Computed values

crystal; symmetry; case; experiment; method; remark; highest phonon wavenumber at q = 0 (without LO–TO splitting) [cm⁻¹]
LaGe3 (lanthanum germanide); Pm-3m, #221; -; -; GGA-PBEsol; without LO-TO splitting; 187
WMoS2Se2; P-6m2; +1.5% biaxial strain in the (0001) plane; -; PBE+D3(BJ); without LO-TO splitting; 448
HfPt3Te8; C2/m; -; -; PBE+D3(BJ); without LO-TO splitting; 173
Ca2ZrTiO6 (calcium zirconium titanium oxide); Pmm2, #25; -; -; GGA-PBE; without LO-TO splitting; 743
LaGaO3; Pm-3m; at 4 GPa; -; MACE-MPA-0 (machine-learned potential); without LO-TO splitting; 637
wurtzite SiGe; P63mc; -4.5% uniaxial strain along [11-20]; Si0.5Ge0.5 (diamond-type random alloy, Fd-3m): highest zone-centre phonon = 490 cm⁻¹ (film, 300 K, Raman scattering); vdW-DF-C09; without LO-TO splitting; 417
ScP2S4Cl; P4/mmm, #123; -; -; PET-MAD-S 1.6 (machine-learned potential); without LO-TO splitting; 327
CsLaCl4 (cesium lanthanum chloride); R-3m, #166; at a pressure of 3 GPa; -; SevenNet-0 (machine-learned potential); without LO-TO splitting; 238
gallium arsenide (GaAs); -; (110) plane strained biaxially by -1%; unstrained GaAs (F-43m): highest zone-centre phonon = 269.1 cm⁻¹ (polycrystal, 295 K, micro-Raman); GGA-PBEsol; without LO-TO splitting; 270
3C-silicon carbide; -; +2% (111) biaxial strain, out-of-plane dimension fixed; unstrained SiC (3C (zinc blende), F-43m): highest zone-centre phonon = 797.5 cm⁻¹ (292 K, FTIR reflectance); GGA-PBEsol; without LO-TO splitting; 769
Au2NaClBr2; P3m1, #156; at a pressure of 1 GPa; -; GGA-PBE; without LO-TO splitting; 158
1T-PtSe2; P-3m1; +2% uniaxial strain along [0001]; -; PBE+D3(BJ); without LO-TO splitting; 217
Cd6ZnSeTe6; Cm, #8; -; -; Stillinger-Weber (force field); without LO-TO splitting; 257
hcp palladium; P63/mmc, #194; +6.75% shear, axes [1-100] and [0001]; -; CHGNet 0.3.0 (machine-learned potential); without LO-TO splitting; 179
Al4TeSe2S; P3m1, #156; +0.75% shear, axes [1-100] and [0001]; -; PET-OMAD-S+D3(BJ) (machine-learned potential); without LO-TO splitting; 457
monoclinic gallium(III) sulfide; Cc, #9; -; highest zone-centre phonon = 407 cm⁻¹ (powder, Raman scattering); GGA-PBEsol; without LO-TO splitting; 393
Fe-Pt-Pd-Ni compound Fe2PtPdNi8; Pm, #6; -; -; EAM (force field); without LO-TO splitting; 298
InGaN2; P3m1; -; -; GGA-PBEsol; without LO-TO splitting; 646
GeSi7; P-43m, #215; -3.6% (001) biaxial strain, out-of-plane dimension fixed; -; LDA; without LO-TO splitting; 529
HfGeSi4N8; Pm, #6; -; -; GFN1-xTB (tight binding); without LO-TO splitting; 984
RuPt2NiSi4 (ruthenium platinum nickel silicide); Pm, #6; -; -; MACE-MPA-0 (machine-learned potential); without LO-TO splitting; 391
theta-CuGa2; -; (001) plane strained biaxially by -2.25%; -; MACE-MPA-0 (machine-learned potential); without LO-TO splitting; 198
BaTaO3 (barium tantalum oxide); Pm-3m, #221; -; -; GGA-PBE; without LO-TO splitting; 536
Cd3CS; Pmmm; -; -; LDA; without LO-TO splitting; 764
cubic zirconia; -; -; ZrO2 (monoclinic, P21/c): highest zone-centre phonon = 753 cm⁻¹ (powder, Raman spectroscopy); PET-MAD-S 1.6 (machine-learned potential); without LO-TO splitting; 577
Zr2S3Se; P3m1, #156; -; -; LDA; without LO-TO splitting; 338
zinc-blende cadmium selenide; F-43m, #216; -; zone-centre TO phonon = 169 cm⁻¹ (zincblende, 300 K); GGA-PBEsol; without LO-TO splitting; 167
hexagonal close-packed aluminum; -; -; -; EAM (force field); without LO-TO splitting; 275
K2TaNbO6; P4/mmm; +1% biaxial strain in the (110) plane, other dimensions held; -; GGA-PBEsol; without LO-TO splitting; 777
PTaO4; Cmcm, #63; -; -; r2SCAN+D3(BJ)-ATM; without LO-TO splitting; 1082
Sc2Ge2O5; P-3m1, #164; -; -; rev-vdW-DF2; without LO-TO splitting; 528
lithium fluoride (LiF); -; -; highest zone-centre phonon = 305.2 cm⁻¹; GGA-PBEsol; without LO-TO splitting; 329